Task: estimate the BEEF-vdW result for beta-molybdenum disilicide (space group P6₂22).
Answer: mean atomic volume 13.5 Å³ per atom
As measured, MoSi2 (I4/mmm) has a volume of 13.42 Å³/atom (diffraction).

Task: estimate the TM result for BaHBrCl (space group Pm) (under 2 GPa).
Answer: mean atomic volume 24.9 Å³ per atom

Task: estimate the vdW-DF-C09 result for CsO3Cl (space group P21/m) (remark: doubtful: it relaxed to a cell whose proportions differ from the given one's by over 8%).
Answer: mean atomic volume 19.2 Å³ per atom
Experiment gives CsO3Cl (R3m) a volume of 19.67 Å³/atom (298 K, diffraction).

Q: What does DFT-PBEsol give for Zr2Zn3Ga (space group Pmm2)?
A: The mean atomic volume is 16.7 Å³ per atom.